We ran PET-OMat-S (machine-learned potential) on WSO6 [P4/mmm] (remark: without LO-TO splitting) and found that its top zone-centre optical mode is 812 1/cm.
We ran PBEsol on hexagonal indium(III) nitride (-0.5% axial strain in the [0001] direction) and found that its unit-cell parameter a is 3.537 Å, its cell parameter along the c axis is 5.678 Å, its crystallographic density Dx is 6.956 g/cm³, its mean distance to the closest neighbouring atom is 2.152 Å, its minimum distance from N to its nearest neighbors is 2.152 Å and its largest N–ligand distance in the first coordination shell is 2.159 Å. In experiments on unstrained InN (P63mc), the density is 6.89 g/cm³ (298 K, Archimedean displacement). In experiments on unstrained InN (wurtzite, P63mc), a = 3.538, c = 5.703 Å.
We ran optB88-vdW on NbMo3S8 [Pm] and found that its calculated energy band gap is 0.0 eV.
We ran HSE03 on K5NaSe3 [P-62m] and found that its calculated energy band gap is 1.8 eV.
We ran LDA on Co3Mo3Ge2Si [P-6] and found that its density of states within about 0.2 eV of the Fermi energy is 1.281 states/eV per atom.
When baddeleyite-type TiO2 [P21/c] is calculated with SevenNet-0 (machine-learned potential), the volume per atom is 10 A^3/atom. When it is measured, the volume is 8.68 Å³/atom (diffraction).
When NiCoRuSi6 [P3m1] is calculated with r2SCAN, the volume per atom is 13 A^3/atom.
We ran revTPSS on NbBiSr2O6 [I4/m] and found that its conduction-band effective mass is 0.60 m₀.
We ran PBEsol on Si11GeN16 [P1] (+2% axial strain in the [001] direction) and found that its volume per atom is 11 A^3/atom.
When ZrHf [R-3m] is calculated with PBE, the ΔHf is 0.1 eV per atom.
We ran LDA on YInN2 [P4/mmm] (remark: without LO-TO splitting) and found that its top zone-centre optical mode is 472 1/cm.
When IrPt [R-3m] is calculated with PBE, the density of states within about 0.2 eV of the Fermi energy is 1.290 states/eV per atom and the Fermi-surface average of vF is 4.988 10⁵ m/s.